formula	space group	system	functional	remark	result	expt.
Nb1 O8 V3	P2/m, #10	-	DFT-PBE	-	unit cell dimension a 4.658 angstrom; lattice parameter b 2.951 angstrom; cell length c 9.308 angstrom; theoretical density 4.851 g/cm³; mean distance to the closest neighbouring atom 1.923 angstrom; cell angle beta (conventional cell) 90.90 degrees	-
Al1 Ga1 S3	Cc, #9	-	r²SCAN+rVV10	-	calculated lowest direct band-gap energy E_dir 2.756 eV	-
ordered Al₀.₅Ga₁.₅O₃	Cm, #8	-	PET-OMAD-S (machine-learned potential)	-	mean atomic volume 10.2 Å³/atom	-
Co2 Pt1 Si6	P3̄m1, #164	-	PW91	doubtful	density of states within about 0.2 eV of the Fermi energy 0.251 states/eV per atom	-
Ag1 Al5 Ta2	P4/mmm, #123	-	DFT (r2SCAN)	-	unit cell dimension a 3.891 angstrom; cell length c 8.583 angstrom	-
Bi1 Ni6 Sb5	R32, #155	-	SevenNet-l3i5 (machine-learned potential)	-	shear modulus (VRH average) 39.83 GPa; aggregate Young's modulus Y (VRH) 106.2 GPa; Γ-point frequency of the computational cell's topmost phonon branch 227.9 cm⁻¹; mixing energy relative to BiNi and SbNi in the P63/mmc structure 1.589 meV atom⁻¹	-
wurtzite BN	-	(112̄0) facet, 3.8 Å film	DFT (r2SCAN)	-	electron affinity 3.76 eV	BN (cubic, F-43m): electron affinity = -0.3 eV
Ge2 Mg3 N6 Si1	P31m, #157	-	DFT-PBE	-	E_f -0.65 eV atom⁻¹	-
chalcopyrite MgSiAs₂	-	-	SevenNet-0 (machine-learned potential)	-	shear modulus (VRH average) 19.72 GPa; aggregate Young's modulus Y (VRH) 53.18 GPa; C11 80.80 GPa; C12 51.93 GPa; C13 47.23 GPa; C33 73.70 GPa	-
A-type Y₂O₃	P3̄m1, #164	-	r²SCAN+D3(BJ)-ATM	-	electron effective mass m* 0.80 m_0	-
Sb2 Se2 Te1	-	neutral missing Se atom (v_{Se}) (3-fold site) in a sheet, under -1.5% of biaxial strain in its plane, 35-atom cell	WC	doubtful	electron affinity 4.60 eV	-
NiPt	-	(110) film, about 8 Å thick ({100} on the underlying cubic axes), with Cu for the outermost Pt	DFT-PBE	-	density of states within about 0.2 eV of the Fermi energy 1.487 states/eV per atom; spin polarisation of the electronic states near the Fermi level -67.99 %; maximum local spin moment 0.669 μB	-
monoclinic InSe	C2/m	sheet, 4 layers	r²SCAN+D3(BJ)	-	energy of cleavage 0.43 J/m2	-
Co1 Mn1 Ni1 Pd1	Pmmm, #47	-	SevenNet-l3i5 (machine-learned potential)	-	shear modulus (VRH average) 64.76 GPa; aggregate Young's modulus Y (VRH) 168.1 GPa	-
Ti	Cmcm, #63	-	DFT-PBEsol	-	density of states within about 0.4 eV of the Fermi energy 1.203 states/eV per atom; direction-averaged Drude plasma frequency 3.930 eV; ρ0λ averaged over transport directions 11.48 10⁻¹⁶ Ω m²	Ti (P63/mmc): plasma energy = 2.52 eV (Drude fit by eye to infrared optical constants)
O6 Sc1 Sr2 V1	I4/m, #87	-	CHGNet 0.3.0 (machine-learned potential)	-	shear modulus (VRH average) 68.26 GPa; aggregate Young's modulus Y (VRH) 176.6 GPa; C11 225.9 GPa; C12 94.61 GPa; C13 100.4 GPa; C33 243.2 GPa	-
Al1 Sb1	F4̄3m, #216	(110) facet, 4.4 Å film	hybrid DFT (HSE06)	-	calculated lowest direct band-gap energy E_dir 2.252 eV	bulk Al1 Sb1 (F-43m): smallest direct gap = 2.2 eV (Gamma-point gap)
La3SeS2	Immm	-	DFT-PBE	-	theoretical density 5.871 g/cm³; mean distance to the closest neighbouring atom 2.941 angstrom; unit cell dimension a 4.202 angstrom; lattice parameter b 5.960 angstrom; cell length c 12.64 angstrom; mean interatomic distance between sulfur and its 6 nearest neighbouring atoms 2.955 angstrom	-
InGa3SeS3	P3m1	I substituting for Se, 1 in 4	PBE+D3(BJ)	doubtful: the moment doesn't fit the electron count, so bands are partly filled on this k-mesh	total magnetic moment per cell 0.556 μB; maximum local spin moment 0.046 μB	-
Sc2BC2	I4/mmm	-	PET-OMat-S (machine-learned potential)	-	mean atomic volume 11.9 Å³/atom	-
Au3 Ca3 P1 Sb2	P6̄, #174	-	rev-vdW-DF2	-	density of states within about 0.4 eV of the Fermi energy 0.153 states/eV per atom	-
rock-salt HoBi	-	(001) facet, 6.3 Å film	DFT (r2SCAN)	doubtful: the cells may be in different spin or electronic states, so their differences needn't come from the stated change	γ_surf 0.80 J/m2	-
C6 Si5 Sn1	Pm, #6	-	DFT-PBEsol	-	mean atomic volume 11.2 Å³/atom	-
ordered Sb₂Se₀.₅Te₂.₅	P2/m, #10	isolated sheet, 2 layers	PBE+D3(BJ)	-	ionization potential 4.71 eV	-